DFT results

- B4 Mo1 Ta1 (space group P6/mmm, hexagonal): r2SCAN cell volume per atom 8.9 Å3/atom
- K1 O3 Ru1 (space group R3̄, rhombohedral): r2SCAN+rVV10 cell volume per atom 14.3 Å3/atom
- Mn1 Pt3 (space group P6₃/mmc, hexagonal): r2SCAN cell volume per atom 15.1 Å3/atom [expt.: Mn1 Pt3 (Pm-3m): volume = 14.80 Å³/atom (diffraction)]
- O1 Zr5 (space group P3̄, trigonal): r2SCAN cell volume per atom 19.9 Å3/atom
- Ca4 La1 Ru1 (space group C2/c, monoclinic): r2SCAN cell volume per atom 37.1 Å3/atom
- Cd1 Cs1 Na1 O2 (space group C2/c, monoclinic): r2SCAN cell volume per atom 18.9 Å3/atom
- Nd1 Se1 Te2 (space group Cmcm, orthorhombic): optB86b-vdW cell volume per atom 28.9 Å3/atom [expt.: volume = 28.31 Å³/atom (diffraction)]
- Mn(HCO3)2 (space group C2/c): r2SCAN+U+rVV10 cell volume per atom 8.9 Å3/atom
- Cu2PdBr4 (space group P4/mcc): r2SCAN+rVV10 cell volume per atom 23.9 Å3/atom
- Lu1 O4 Ta1 (space group P4/nbm, tetragonal): r2SCANh cell volume per atom 10.8 Å3/atom [expt.: Lu1 O4 Ta1 (P2/c): volume = 11.92 Å³/atom (diffraction)]
- Cr1 O2 (space group R3̄m, rhombohedral): r2SCAN+U cell volume per atom 10.9 Å3/atom [expt.: Cr1 O2 (P42/mnm): volume = 9.50 Å³/atom (diffraction)]
- Mg1 Mn1 Te2 (space group Imm2, orthorhombic): r2SCAN+rVV10 cell volume per atom 25.2 Å3/atom
- Li3 P1 S4 (space group P6₃mc, hexagonal): r2SCAN cell volume per atom 19.8 Å3/atom
- Ca1 Cu1 F7 Na2 (space group Cmmm, orthorhombic): r2SCAN cell volume per atom 12.8 Å3/atom
- Ac1 F6 La1 (space group P2₁/m, monoclinic): PBEsol cell volume per atom 14.7 Å3/atom
- N1 O2 Tl1 (space group P3₁21, trigonal): r2SCAN+rVV10 cell volume per atom 15.7 Å3/atom
- ordered MnSe₀.₄S₀.₆ (space group R3m, rhombohedral): HSE06 cell volume per atom 23.6 Å3/atom
- Fe5 O8 Zn1 (space group R3m, rhombohedral): r2SCAN+U cell volume per atom 10.8 Å3/atom
- MnPd3 (space group P63/mmc): PBE cell volume per atom 15.1 Å3/atom [expt.: MnPd3 (I4/mmm): volume = 14.83 Å³/atom (diffraction)]
- Ti7Rh2B10 (space group Cmmm): PBE cell volume per atom 9.9 Å3/atom
- Na4Pb3O8 (space group R-3m): r2SCAN cell volume per atom 13.7 Å3/atom
- F2 Fe1 (space group Pbcn, orthorhombic): r2SCAN+U cell volume per atom 12.2 Å3/atom [expt.: F2 Fe1 (P42/mnm): volume = 12.16 Å³/atom (diffraction)]
- Hf1 O1 Se1 (space group P4/nmm, tetragonal): vdW-DF-cx cell volume per atom 14.5 Å3/atom
- PbGeTeS (space group Pmn21): PBE cell volume per atom 28.0 Å3/atom